{"compound": "Ag5In3Sn4", "space_group": "Pmm2", "method": "DFT-PBE", "heat of formation [eV per atom]": 0.06}
{"compound": "Mo4S5SeTe2", "space_group": "Cm", "method": "SCAN", "remark": "doubtful: it includes the strain energy of another functional's geometry", "heat of formation [eV per atom]": -0.73}
{"compound": "MnFePt", "space_group": "I4mm", "method": "MACE-MPA-0 (machine-learned potential)", "heat of formation [eV per atom]": -0.11}
{"compound": "L21 Co2FeSi", "method": "PBE+D2", "remark": "doubtful: it includes the strain energy of another functional's geometry", "heat of formation [eV per atom]": -0.34, "experimental value": "formation enthalpy = -154 kJ/mol (powder, 298 K, high-temperature direct synthesis calorimetry)"}